First-principles data

According to DFT (LDA), a (100) slab of CrAsTe in Pca2_1 (6.3 Å film) (remark: doubtful: it includes the strain energy of another functional's geometry) has a surface energy of 0.79 J/m2.
At the hybrid DFT (HSE06) level, the (010) surface of AgInSeTe in Cc (8.8 Å film) shows a calculated band gap of 1.81 eV.
At the hybrid DFT (HSE06) level, a (001) slab of Ba2TaN3 in C2/c (13.2 Å film) shows a calculated smallest direct gap of 2.830 eV.
According to hybrid DFT (HSE06), Mo10B5C in F222 (far pair) (remark: doubtful: it includes the strain energy of another functional's geometry) has an interaction energy of the pair (negative for attraction) of -0.032 eV.
According to MACE-MPA-0+D3(BJ) (machine-learned potential), CaMgP2Te3Se3 in P1 has a shear modulus (Hill average) of 11.01 GPa, a Young's modulus (Hill average) of 28.29 GPa, a highest zone-centre vibration of the computed cell of 448.1 cm⁻¹, an energy of mixing from CaMgP2Se6 and CaMgP2Te6 in the R3 structure of 2.213 meV/atom and a Poisson's ratio (Hill average) of 0.285.
At the MS0 level, the (11-20) surface of CaCu2Si in R-3m (4.1 Å film) (remark: doubtful: so small a gap may close between the k-points) shows a calculated band gap of 0.03 eV.
At the BEEF-vdW level, a sheet of Pd5SnSe2 in I4/mmm (1 layer) (remark: doubtful) shows a density of states within about 0.2 eV of the Fermi level of 0.542 states/eV per atom.
According to optB88-vdW, Ag2CuInSe4 in I-42m has a density of states within about 0.2 eV of the Fermi level of 0.560 states/eV per atom.
According to DFT (LDA), the V_O[0] defect (2-fold site) in pyrochlore mercury pyroantimonate (44-atom cell) has a calculated widest gap near the Fermi level of 0.588 eV and a calculated gap between filled and empty levels of 0.588 eV.
At the DFT (PBEsol) level, a (11-20) slab of PtAuAg2 in R-3m (7.0 Å film) shows a calculated band gap of 0.00 eV.
According to mBEEF, Co3PdN in Pm-3m has a density of states within about 0.4 eV of the Fermi level of 0.592 states/eV per atom, a spin polarisation near the Fermi level of -73.31 % and a largest spin moment on one atom of 1.811 μB. In the lab, Co3PdN (Pm-3m) shows an ordered moment of 1.2 μB (film, for Co, magnetometry).
According to MS-PBEl, a (010) slab of Hf2ZrTiN2 in Amm2 (3.7 Å film) has a work function of 3.62 eV.
According to DFT (r2SCAN), the V_H[0] defect in CeRuSiH in P4/nmm (32-atom cell) has a density of states within about 0.4 eV of the Fermi level of 0.875 states/eV per atom, a spin polarisation near the Fermi level of 52.14 %, a net spin moment of the cell of 7.063 μB and a largest spin moment on one atom of 0.784 μB.
According to hybrid DFT (HSE06), a (010) slab of Y4CuIn in P2_1/m (3.5 Å film) (remark: doubtful: the gap is so narrow that the bands may be crossed or inverted) has a calculated band gap of 0.06 eV.
According to HSEsol, the (110) surface of TiVAl2 in P4/mmm (9.6 Å film) has a calculated band gap of 0.00 eV.
At the HISS level, a (110) slab of Ti3Cu2 in I4/mmm (6.5 Å film) shows a work function of 4.50 eV.